orthorhombic tungsten(IV) telluride
functional: LDA
spin moment at the W site: 0.00 Bohr magnetons

pyrochlore La2Hf2O7 [Fd-3m]
functional: BLYP
atomic volume: 14.9 A^3/atom

CuNb3O8 [P21/c]
functional: LAK
a: 7.639 Å
unit cell dimension b: 5.079 Å
c-axis lattice parameter: 15.521 Å
lattice parameter β: 106.95 deg
lab value: a = 7.536 Å (powder X-ray diffraction, on the paper's own axes)

celestine (SrSO4) [Pnma]
functional: HSE06
ion-clamped dielectric constant: 2.58

CuSiO3·H2O [R-3]
functional: PBE+D3
isotropic shear modulus: 39.3 GPa
tensile modulus (isotropic): 103 GPa
polycrystalline Poisson's ratio ν: 0.310
C11: 146 GPa
C12: 67.7 GPa
C13: 56.7 GPa

α-NiS [P63/mmc]
functional: PBE+D3
remark: D3 may have made this false
bulk modulus B: 146 GPa
lab value: bulk modulus = 156 GPa (NiAs type, diamond-anvil powder XRD)

γ-silver tungsten oxide
functional: r2SCAN+D3
remark: D3 may have made this false
theoretical Eg^dir: 2.11 eV
lab value: band gap = 3.21 eV (powder, diffuse reflectance)

chalcopyrite CdSnP2 [I-42d]
functional: B3LYP
theoretical Eg^dir: 1.09 eV
lab value: band gap = 1.16 eV (300 K, reflectance spectra)

Li2GeO3 (lithium metagermanate) [Cmc2_1]
functional: r2SCANh
isotropic shear modulus: 46.0 GPa
tensile modulus (isotropic): 115 GPa
polycrystalline Poisson's ratio ν: 0.250
C11: 137 GPa
C12: 47.2 GPa
C13: 49.3 GPa

Sr(N3)2 [Fddd]
functional: revPBE
εs: 7.9
lab value: static permittivity = 8.3

Cu2ZnSnS4 (copper zinc tin sulphide) [I-4]
functional: PBE+D3
atomic volume: 19.6 A^3/atom
lab value: volume = 20.02 Å³/atom (293 K, diffraction)

PbFCl-type lanthanum oxide chloride, at the r²SCAN equilibrium geometry
functional: HSE06
theoretical bandgap energy: 5.69 eV